At the r²SCAN level, ErZnAl in P63/mmc shows a V/N of 19.9 Å3/atom.
According to r2SCAN+rVV10, Sr$_9$Bi$_3$N$_2$ in P4/mmm, no. 123 has a V/N of 31.1 Å3/atom.
At the optB86b-vdW level, GeTe$_2$ in P$\bar{3}$m1, no. 164 shows a V/N of 27.6 Å3/atom.
At the r²SCAN level, Pt$_7$AgSb$_2$ in I4/mmm, no. 139 shows a V/N of 17.9 Å3/atom.
According to r²SCAN, Y$_4$AuGa$_{12}$ in Im$\bar{3}$m, no. 229 has a V/N of 18.9 Å3/atom.
According to r²SCAN, wurtzite AlP has a V/N of 20.6 Å3/atom.
According to GGA-PBEsol, Zr$_6$ReBi$_2$ in P$\bar{6}$2m, no. 189 has a V/N of 22.1 Å3/atom.
According to HSE, YCu3Se3 in R-3 has a V/N of 20.1 Å3/atom.
According to HSE, AgGaAl$_2$As$_2$Te$_2$ in P$\bar{4}$m2, no. 115 has a V/N of 26.7 Å3/atom.
According to r²SCAN, NdIrGe in Pnma, no. 62 has a V/N of 19.9 Å3/atom.
According to r²SCAN, K3AuGe4 in Pmmn has a V/N of 30.4 Å3/atom. In the lab, it shows a volume of 30.13 Å³/atom (diffraction).
At the HSE level, ScAlN$_2$ in Pna2$_1$, no. 33 shows a V/N of 12.1 Å3/atom.
At the r²SCAN level, Fe$_5$Co$_4$ in I4/mmm, no. 139 shows a V/N of 11.4 Å3/atom.
According to r²SCAN, Hg$_3$SeS$_2$ in Cc, no. 9 has a V/N of 27.1 Å3/atom.
According to r²SCAN, HfSn$_2$ in P6$_2$22, no. 180 has a V/N of 22.3 Å3/atom.
At the r²SCAN level, TaNi$_5$Cu$_2$ in I4/mmm, no. 139 shows a V/N of 11.5 Å3/atom.
According to HSE, orthorhombic SmAlO$_3$ has a V/N of 10.4 Å3/atom. Experiment gives it a volume of 10.46 Å³/atom (diffraction).
According to r²SCAN, Mn$_4$N$_3$ in I4/mmm, no. 139 has a V/N of 10.1 Å3/atom.
At the r²SCAN level, Cu2CdSiS4 in Pmn21 shows a V/N of 19.1 Å3/atom. Measurements on Cu2CdSiS4 (Pmn21) find a volume of 19.24 Å³/atom (diffraction).
According to r²SCAN, Fe$_3$Mo$_5$N$_8$ in C2/m, no. 12 has a V/N of 9.8 Å3/atom.
According to r²SCAN, Co7Ni in Fm-3m has a V/N of 10.8 Å3/atom.
At the r²SCAN level, Ba$_3$Rh(CN)$_3$ in P6$_3$/m, no. 176 shows a V/N of 21.6 Å3/atom.
According to HSE, Ca$_3$Ti$_2$O$_7$ in Cmc2$_1$, no. 36 has a V/N of 11.8 Å3/atom.
At the r²SCAN level, Na$_2$CuAs in Cmcm, no. 63 shows a V/N of 20.7 Å3/atom.